## TiW3 in Immm
PBEsol results
average volume per atom: 15.6 Å³/atom

## Co3Ga in Fm-3m
MACE-MPA-0 (machine-learned potential) results
average volume per atom: 11.6 Å³/atom

## LiRh2Si in Immm
r2SCAN+rVV10 results
average volume per atom: 11.7 Å³/atom

## 1T-PdSe2, at 15 gigapascals
rev-vdW-DF2 results
average volume per atom: 17.6 Å³/atom
measured: PdSe2 (Pbca) at ambient pressure: volume 21.20 Å³/atom (diffraction)

## GeHf2 in I4/mcm
LDA results
average volume per atom: 18.3 Å³/atom

## In2O3S3Si2 in P1
r²SCAN results
average volume per atom: 17.2 Å³/atom

## Cd4SnS5 in I4/mmm
LDA results
average volume per atom: 19.9 Å³/atom

## bcc Ta
HSE06 results
average volume per atom: 18.1 Å³/atom
measured: volume 18.01 Å³/atom (diffraction)

## ZrRhPdAg in Pmmm
PET-OMat-S (machine-learned potential) results
average volume per atom: 16.6 Å³/atom

## O3PbTi in Imma
r²SCAN results
average volume per atom: 13.2 Å³/atom
measured: O3PbTi (P4mm): volume 12.67 Å³/atom (158 K, diffraction)

## H6LiNa2Rh in P-3m1, under biaxial strain of -1.6% in the (0001) plane
HSE06 results
average volume per atom: 11.3 Å³/atom

## Al5GaSb6 in C222
r²SCAN results
average volume per atom: 29.4 Å³/atom

## Se3Sn2 in C2/m
LDA results
average volume per atom: 24.5 Å³/atom

## AgCsPo in P4/nmm, under biaxial strain of +3% in the (001) plane
PBEsol results
average volume per atom: 37.5 Å³/atom

## ReSiZr in P-62m
r2SCAN+D3(BJ)-ATM+SOC results
average volume per atom: 15.9 Å³/atom

## AsCaGeRu2 in I4mm
r2SCAN+SOC results
average volume per atom: 18.0 Å³/atom